Compound  Space group  Case  Theory  Remark  Computed band gap [eV]  lab value
ordered HgSe0.75Te0.25  R3m  under biaxial strain of -1.2% in the (11-20) plane  SCAN  -  0.00  -
VCuAl intermetallic  I4mm  in the TaCuAl lattice  WC  -  0.00  -
TaTe4  P4/mcc  -  optPBE-vdW  -  0.00  band gap = 0 eV (metallic, no gap)
Ru2NiAl3  P-3m1  -  HSE12s  -  0.00  -
WRuAl2 intermetallic  Ama2  in the WRuIr2 lattice  AM05  -  0.00  -
ordered K0.5Na0.5Mg0.25Zn0.75P  Fmm2  [100] axis strained uniaxially by +3%  r²SCAN+D3(BJ)-ATM  -  1.25  -
TiSi2C3  P3m1  at 10 GPa  GW (G₀W₀@PBEsol)  -  1.70  -
ordered In0.5Ga0.5  P-6m2  -  HSE06  -  0.00  -
Hf2Sn  Cmmm  -  HSEsol  -  0.00  -
HgMn3STe3  Amm2  -  PBEsol+DMFT  not the ground state  0.52  -
Tl3VSe4  I-43m  -  r2SCAN  -  1.81  -
P  Amm2  +2% biaxial strain parallel to (001), zero out-of-plane strain  HSE06+D3(BJ)  -  1.68  unstrained P (black phosphorus (orthorhombic), Cmce): band gap = 0.33 eV (4.4 K, scanning tunneling spectroscopy)
hafnium tin platinum telluride Hf2SnPtTe8  P3m1  -  optB86b-vdW  -  0.00  -
LiZn2ScSe4  I-42m  at 0.5 GPa  PBEsol0  -  3.88  -
titanium niobium antimonide TiNbSb  I4/mmm  -  MS2  -  0.00  -
MgWPt2  P4/mmm  -  SCAN+rVV10  -  0.00  -
MgAl2O4 spinel  Fd-3m  [111] axis strained uniaxially by +1.2%  PBEsol  -  5.09  -
ordered Sr0.5Ca0.5O2  P2/c  -  HSEsol  -  5.24  -
VHf2NbC4  Cmmm  -  PBEsol  -  0.00  -
HfMoP  P-62m  -  HSE06  -  0.00  -
ordered Ga0.25Al0.75N  P3m1  -  HSE06  -  4.77  Ga0.25Al0.75N (alloy, wurtzite, P63mc): band gap = 5.25 eV (film, 300 K, deep-UV photoluminescence)
NaMg2AlS4  I-42m  -  r2SCAN  -  4.03  -
SrO2  P42/mnm  -  PBEsol  -  3.44  -
silver telluride Ag3Te2  P-3m1  -  HISS  -  0.00  -